First-principles data

| compound | symmetry | system | theory | remark | result | measured |
|---|---|---|---|---|---|---|
| ordered Sn0.2Ge0.2Si0.6 | C2/m, monoclinic | - | SOGGA11 | - | E_f 0.1 eV per atom | - |
| In4Al2N3P3 | P3m1, trigonal | - | MACE-MPA-0 (machine-learned potential) | - | mean atomic volume 19 Å3/atom | - |
| fcc iridium | - | - | PBEsol | - | mean atomic volume 14 Å3/atom | volume = 14.15 Å³/atom (diffraction) |
| Hf8Ta | I4/mmm, tetragonal | - | PBEsol | - | E_f 0.1 eV per atom | - |
| Zr2MnZn | P4/mmm, tetragonal | at 7.5 GPa | r2SCAN | - | electronic DOS in a window of about ±0.2 eV centered on the Fermi energy 0.702 states/eV per atom; mean Fermi velocity ⟨v_F⟩ 3.587 10⁵ m/s | - |
| Nb4SiC5 | R3m | on the lattice of Ge4SiC5 | optB88-vdW | - | computed bandgap 0.0 eV | - |
| Zr3NbTi2Ge4 | Amm2, orthorhombic | +1.6% isotropic strain within the (100) plane | SCAN | - | reflectance R at λ = 589 nm 49.48 %; index of refraction at 589 nm 3.377; k (589 nm) 2.753; index of refraction at 193 nm 1.821; k (193 nm) 2.789 | - |
| ordered TiSi0.5Ge0.5O4 | I-4m2, tetragonal | - | EV93 | - | computed bandgap 2.8 eV | - |
| MgCd2SnSe4 | Imm2 | - | vdW-DF | - | E_f -0.5 eV per atom | - |
| MgZn2O3 | P3m1 | - | GW (G0W0@r²SCAN) | - | computed bandgap 3.1 eV | MgZn2O3 (alloy, P63mc): band gap = 3.99 eV (film, optical transmission) |
| C5H12Cl2N4OZn | P-1, triclinic | at 6 GPa | HSE06+D3(BJ) | - | computed bandgap 5.5 eV | - |
| RhCo3Ni2Ga6 | I4/mmm, tetragonal | - | LDA | - | electronic DOS in a window of about ±0.4 eV centered on the Fermi energy 0.623 states/eV per atom; spin polarization P close to the Fermi level -0.53 %; maximum local spin moment 0.086 μ_B | - |
| C8H28F6N2O4V2 | P-1, triclinic | at 2 GPa | HSE06+D3(BJ) | - | magnetic moment per atom 0.0 Bohr magnetons per atom | - |
| InAlS2Se | Cmc2_1, orthorhombic | - | DD-r²SCANH | - | computed direct gap E_g,dir 3.224 eV | - |
| TaRu2 | P6_422, hexagonal | at 4 GPa | r2SCAN | - | lattice parameter a 4.802 angstrom; lattice parameter c 6.785 angstrom; theoretical density 14.09 g/cm³; average distance from each atom to its closest neighbor 2.641 angstrom; shortest Ta–neighbor distance in the first coordination shell 2.641 angstrom; d_max from Ta to its first coordination shell 2.795 angstrom | - |
| Ba2WTiO6 | Fm-3m | on the lattice of Sr2WTiO6 | r²SCAN+rVV10 | - | electronic DOS in a window of about ±0.2 eV centered on the Fermi energy 0.270 states/eV per atom | - |
| ScMo2AlIn3 | Cmmm, orthorhombic | ordered Cmmm structure with 25% unlike-atom pairs | r2SCAN | - | mean atomic volume 19 Å3/atom | - |
| C11H13ClN2O | P-1, triclinic | - | HSE06+D3 | - | mean atomic volume 10 Å3/atom | volume = 9.93 Å³/atom (296 K, diffraction) |
| CoAg2Sn4 | C2/m | on the lattice of PdAg2Sn4 | PBEsol | - | Debye characteristic temperature from elastic data 235.2 K | - |
| Mo2WGe2 | P4/mbm | on the lattice of Ti2WGe2 | r2SCAN | - | average distance from each atom to its closest neighbor 2.572 angstrom; mean distance d_avg of the 6 nearest atoms from the Mo site 2.628 angstrom | - |
| TiNbAs | P4/nmm, tetragonal | - | HISS | - | min. optical phonon freq. at Γ (imag. as negative) 70.38 cm^-1 | - |
| MgAt2 | I-42d | - | HSE06 | - | E_f -1.3 eV per atom | - |
| ordered KZr0.5Ti0.5O3 | Cm, monoclinic | +0.8% uniaxial deformation along [100] | OFR2 | - | computed bandgap 2.3 eV | - |
| C38H52N2Te2 | P-1, triclinic | - | rVV10 | doubtful: the cell isn't fully relaxed | hole effective mass (harmonic mean over directions) 2.530 m_e | - |